Formula  Symmetry  System  Functional  Remark  Result  measured
La1 Li1 O6 Ti2  P4/mmm, no. 123  -  MACE-MPA-0 (machine-learned potential)  without LO-TO splitting  maximum zone-center phonon frequency (no LO-TO splitting) 792 1/cm  -
Cr2Si2O7  C2/m  -  r²SCAN  -  max. atomic spin moment ms 2.880 Bohr magnetons  -
Nb1 S4 Se4 W3  Pm, no. 6  +1.5% uniaxial deformation along [010], cell otherwise fixed  GFN1-xTB (tight binding)  -  computed band gap 0.00 eV  -
F7 K2 Mn2 Rb1  I4/mmm, no. 139  -  PBE  not the ground state  electron band mass 0.51 m0  -
Al1 Cs1 O4 Si1  Pna2₁, no. 33  -  PBEsol  -  volume 16.4 Å³/atom  volume = 16.22 Å³/atom (diffraction)
B8 Cr1 Mo1  C2/m, no. 12  uniaxial [010] strain of -0.8%  PET-OMat-S (machine-learned potential)  -  volume 8.0 Å³/atom  -
alpha-PbO2-type GeO₂  -  -  PBE  -  density ρ 6.058 g/cc; average distance from each atom to its closest neighbor 1.902 Å; a 4.375 Å; unit-cell parameter b 5.409 Å; c-axis lattice parameter 4.847 Å; shortest interatomic distance involving Ge 1.902 Å  GeO2 (α, tetragonal, P42/mnm): density = 6.239 g/cm³ (293 K)
α-Cr₂O₃  -  -  PBE  not the ground state  volume 9.9 Å³/atom  volume = 9.64 Å³/atom (diffraction)